DFT results

Compound	Space group	System	Functional	Remark	Result	observed
Br2GaI	P-1, no. 2	under 4 GPa	r²SCAN+D3(BJ)	without LO-TO splitting	highest-frequency Γ mode without LO–TO splitting 324 1/cm	-
YScB4	Pmmm	1 + 1 superlattice	PET-OMAD-S (machine-learned potential)	-	bulk modulus B0 165 GPa	-
La4O9Sr3	R32, no. 155	-	r2SCAN	-	me* 0.54 m_e	-
Ir2CuNiAl4	C222	-	HSE06	-	Debye temperature ΘD from the average sound velocity 454.4 K	-
Ca2O3V	Immm, no. 71	uniaxially strained by +1.6% along [010]	r²SCAN+D3(BJ)	-	V/N 12.2 Å3/atom	-
zinc-blende InP	F-43m	-	OFR2	-	V/N 25.5 Å3/atom	volume = 25.27 Å³/atom (diffraction)
Sb2O3	P21/c	-2.4% biaxial strain in the (010) plane	rVV10	-	strain-induced change in total energy 6.414 meV/atom; avg. in-plane stress (+ = tension) -2.533 GPa	-
PtAu2In	P4/mmm	-	HISS	-	DOS within ~0.2 eV of EF 0.346 states/eV per atom; average electron speed at the Fermi level 9.101 10⁵ m/s	-
BeCdSSe	Pmn21, no. 31	-	OFR2	-	V/N 20.6 Å3/atom	-
AsBiLi6	P-6m2, no. 187	-	TASK	-	theoretical VBM–CBM gap 1.34 eV	-
Ge5Sn	P3m1, no. 156	-	PET-OMat-S (machine-learned potential)	-	enthalpy of formation 0.04 eV atom⁻¹	-
Hf2S5SeTi	Cm, no. 8	uniaxially strained by +1.5% along [100]	HSE06+D3(BJ)	-	theoretical minimum vertical band gap 1.111 eV; strain-induced change in total energy 0.620 meV/atom; axial stress under uniaxial loading (tensile positive) 0.612 GPa	-
Ag3BMg	P63/mmc, no. 194	with the lattice vectors of MgRh3B	r2SCAN	-	DOS within ~0.2 eV of EF 0.192 states/eV per atom	-
ordered Mg0.5Zn0.5O	I41/amd, no. 141	-	HSEsol	-	theoretical VBM–CBM gap 3.86 eV	Mg0.5Zn0.5O (alloy): band gap = 4.5 eV (film, metastable solid solution)
LaIrSn3	I4mm	-	PBEsol	-	V/N 24.7 Å3/atom	-
GaAl3P3Sb	Amm2	-	AM05	-	V/N 22.4 Å3/atom	-
Cd3SeSn2Te4	I4mm, no. 107	-	r2SCAN	-	DOS within ~0.2 eV of EF 0.153 states/eV per atom	-
ordered Mg0.5Hg0.5F2	P4/mmm, no. 123	-	HSE06	-	absorption edge at α = 10 μm⁻¹ 5.837 eV; spectral reflectance at 589 nm 4.355 %; index of refraction n for 589 nm light 1.527; extinction coefficient κ (λ = 589 nm) 0.000; index of refraction n for 193 nm light 1.768; extinction coefficient κ (λ = 193 nm) 0.288	-
ordered BaSr0.5Ca3.5Mg	I4mm, no. 107	-	rev-vdW-DF2	-	DOS within ~0.4 eV of EF 1.291 states/eV per atom	-
τ-AlMn	-	[100] axis strained by +1%, remaining dimensions unchanged	HSE06	doubtful; without LO-TO splitting	highest-frequency Γ mode without LO–TO splitting 266 1/cm	-
Zn5S2Se3	R3m	-	PBEsol	-	lowest ω_opt(Γ) (< 0 if imaginary) 39.18 1/cm; lattice thermal conductivity (κxx + κyy + κzz)/3 at 300 K 13.62 W/(m·K); lattice thermal conductivity κ⊥ (normal to c) at 300 K 14.89 W/(m·K); κl,avg (300 K, no isotope scattering) 14.17 W/(m·K)	-
ordered Si0.5Sn0.5	Cm, no. 8	-	HSE06	doubtful	theoretical VBM–CBM gap 0.25 eV	-
Mo5Ta3	Im-3m, no. 229	-	r2SCAN	-	electron-phonon coupling constant λ 0.237; electronic MFP λe (T = 300 K) 18.82 nm	-
MgMnCr4Se8	F-43m	-	r2SCAN	-	theoretical VBM–CBM gap 0.85 eV	-
ZnCd2Se3	I212121	-	LDA	-	DOS within ~0.4 eV of EF 0.078 states/eV per atom	-
cubic inverse perovskite Ba3NSn	-	-	PBEsol	-	DOS within ~0.2 eV of EF 1.313 states/eV per atom; Drude ħω_p (rms average over x, y and z) 3.011 eV; orientationally averaged ρλ figure of merit 15.59 10⁻¹⁶ Ω m²	-
ordered Na0.5Li1.5Te	P-4m2, no. 115	-	PBEsol	-	unit cell dimension a 4.723 Å; length of lattice vector c 6.685 Å; ρ_calc 3.329 g/cm^3; mean distance to the closest neighbouring atom 2.871 Å	-
BiI2LuO2	P4mm, no. 99	-	optB88-vdW	-	enthalpy of formation -2.17 eV atom⁻¹	-
BaAg2Ge2	I4/mmm	-	LDA+SOC	-	DOS within ~0.2 eV of EF 0.365 states/eV per atom	-
Mo3S5Se3Ti	P3m1, no. 156	-	r²SCAN+rVV10	-	bulk modulus B0 48 GPa	-
TlO	I4/mmm	-	PBEsol	-	V/N 20.2 Å3/atom	-
ordered Mg0.25Cd0.25Hg0.5Se	I-42m, no. 121	-	MS-B86bl	-	hole conductivity effective mass (directional harmonic mean) 0.157 m_e	-